First-principles data

BaPdSi$_{3}$ [I4mm, tetragonal] by PBEsol -> computed band gap 0.00 eV
rock-salt MgO by ωB97X -> computed band gap 11.82 eV [experiment: band gap 7.7 eV (direct, optical)]
SrAgAl$_{2}$Si(100) surface [Imm2, orthorhombic], 8.4 Å film by r²SCAN -> computed band gap 0.00 eV
CdMg3Te4 [Pmm2] by RS-DDH -> computed band gap 2.87 eV [experiment: CdMg3Te4 (alloy, F-43m): band gap 2.8 eV (film)]
B2NP [Pmn21] by HSE06 -> computed band gap 1.08 eV
Hf$_{2}$ZnC, (10$\bar{1}$0)-cut slab, about 8 Å thick (on the ordered crystal's own axes), with Pb for the outermost Zn by HSE06 -> computed band gap 0.00 eV
Mg4Ce2PtCu [Amm2] by HSE06 -> computed band gap 0.00 eV
BaSr2TaN3 [Amm2] by SCAN0 -> computed band gap 2.43 eV
LaAuSi [P-6m2] by HSE06 -> computed band gap 0.00 eV
β-SrCN2 [R-3m], (10-10) surface, 6.8 Å film by HISS -> computed band gap 3.28 eV
SrAuSn$_{2}$(001) surface [Cmcm, orthorhombic], 4.6 Å film by PBEsol -> computed band gap 0.00 eV
ZrWMoS$_{6}$ [Cm, monoclinic], two-dimensional (2D) nanosheet, 2 layers by r2SCAN+rVV10 -> computed band gap 0.25 eV
Nb$_{5}$S$_{4}$ [I4/m, tetragonal] by r²SCAN -> computed band gap 0.00 eV
Au$_{3}$Sn$_{3}$BiSb$_{2}$ [P1, triclinic] by HSE06 -> computed band gap 0.00 eV
MnAu$_{2}$Ag$_{6}$(100) surface [C2/m, monoclinic], 11.7 Å film by LDA -> computed band gap 0.00 eV
PtB(100) surface [I4/mmm, tetragonal], 7.6 Å film by HISS+SOC -> computed band gap 0.00 eV
K2VCl3F [Immm], (010) surface, 12.2 Å film by HSE12s (remark: not the ground state) -> computed band gap 3.59 eV
Ag3La2GaO6 [C2/m] by HSE06 -> computed band gap 3.22 eV
BaIr$_{2}$B$_{2}$(101) surface [I4/mmm, tetragonal], 11.1 Å film by HSE06 -> computed band gap 0.00 eV
PtNiRu$_{2}$ [P4mm, tetragonal] by PBEsol+DMFT -> computed band gap 0.00 eV
Hg2SeTe [Pmn21] by LAK -> computed band gap 0.00 eV
1T-PdSe$_{2}$ by HSE06 -> computed band gap 0.00 eV [experiment: PdSe2 (orthorhombic, Pbca): band gap 0.4 eV (polycrystal, thermal gap, p-type)]
ordered In$_{0.25}$Al$_{0.75}$P$_{0.25}$As$_{0.75}$(11$\bar{2}$0) surface [R3m, rhombohedral], 8.1 Å film by HISS -> computed band gap 2.18 eV
TaAu$_{2}$ [Cmmm, orthorhombic] by HSE06 -> computed band gap 0.00 eV
KSnBr$_{3}$(100) surface [Cmcm, orthorhombic], 4.3 Å film by PBEsol -> computed band gap 2.42 eV
OsTe2 [Pnnm], (100) surface, 5.3 Å film by HISS -> computed band gap 0.00 eV
ordered Hf$_{0.75}$Ti$_{0.25}$Bi [Pmmn, orthorhombic], two-dimensional (2D) nanosheet, 1 layer by HSE06+D3(BJ) -> computed band gap 0.00 eV
CuAl2-type In$_{2}$Cu [I4/mcm, tetragonal] by vdW-DF -> computed band gap 0.00 eV
Nb$_{2}$Ru [Fmmm, orthorhombic] by HSE06 -> computed band gap 0.00 eV
Ba$_{2}$CuAsO [P2$_{1}$/m, monoclinic] by DD-r2SCANH -> computed band gap 1.43 eV
Ta2Mo3S10 [Cm], sheet, 2 layers by HISS -> computed band gap 0.00 eV
ordered Cd$_{0.4}$Zn$_{0.6}$S$_{0.2}$Se$_{0.8}$(100) surface [C2, monoclinic], 18.2 Å film by HSE06 -> computed band gap 1.69 eV